Computed values

Formula & Symmetry & measured & Method & Volume [Å3/atom] \\
\hline
schiavinatoite (NbBO$_4$) & - & volume = 8.81 Å³/atom (diffraction) & DFT (r2SCAN) & 8.9 \\
GaTiO$_3$ & #58 & - & r2SCAN+U & 12.2 \\